HISS predicts that the (001) surface plane of orthorhombic Co3Si [No. 63] (film thickness 7.3 Å) (remark: doubtful: the cells may be in different spin or electronic states, so their differences needn't come from the stated change) has a net spin moment of 1.23 μB/atom. MS-B86bl predicts that the (001) surface of TiAl [I41/amd] (10.9 Å film) (remark: doubtful: it includes the strain energy of another functional's geometry) has a surface energy of 1.74 J m⁻². HSE06 hybrid DFT predicts that a neutral N interstitial in monoclinic HfPt7 [No. 12] (32-atom simulation cell) has an electronic density of states near the Fermi level (within about 0.4 eV) of 0.636 states/eV per atom. TASK predicts that tetragonal platinum(II) sulfide (PtS) [No. 131] has a theoretical band gap Eg of 1.05 eV. In experiments on PtS (P42/mmc), the band gap is 0.64 eV (tetragonal, B17, polycrystal, thermal gap, p-type). HSE06 hybrid DFT predicts that tetragonal Au2SiTe4 [No. 121] (remark: doubtful: it includes the strain energy of another functional's geometry) has an enthalpy of formation of 0.00 eV per atom. PET-OMAD-S (machine-learned potential) gives a neutral C interstitial in Ta6NbMo [Cmmm] (32-atom cell, from the pure elements) a defect formation energy of -1.14 eV. SG4 predicts that orthorhombic Cu2GeSe3 [Imm2] has an electronic density of states near the Fermi level (within about 0.4 eV) of 0.200 states/eV per atom. r2SCAN+D3(BJ)-ATM gives Se-site P in monoclinic Ta3ReS6Se2 [No. 8] (substitution level 1/4) a ΔE_sub of 1.51 eV. r2SCAN0 gives monoclinic In3PAs2 [No. 6] a theoretical widest band gap in the vicinity of the Fermi level of 1.665 eV and a theoretical energy gap between occupied and unoccupied states of 1.665 eV. When In3PAs2 (alloy, F-43m) is measured, the band gap is 0.7 eV (0 K, transmission edge and photoluminescence). vdW-DF2 predicts that the (110) surface of La5PSb4 [I4/mmm] (12.7 Å film) has an electronic density of states near the Fermi level (within about 0.2 eV) of 0.080 states/eV per atom. DFT-LDA gives monoclinic Sb2TeSe4 [No. 12] (remark: doubtful: the cell and its end members may not have kept one structure) a ΔH_mix relative to Sb2Te5 (C2/m) and Sb2Se5 (C2/m) of -46.64 meV/atom. DFT-LDA predicts that the (010) surface plane of monoclinic Ca2Ir2InSn3 [No. 8] (film thickness 10.8 Å) has a theoretical band gap Eg of 0.00 eV.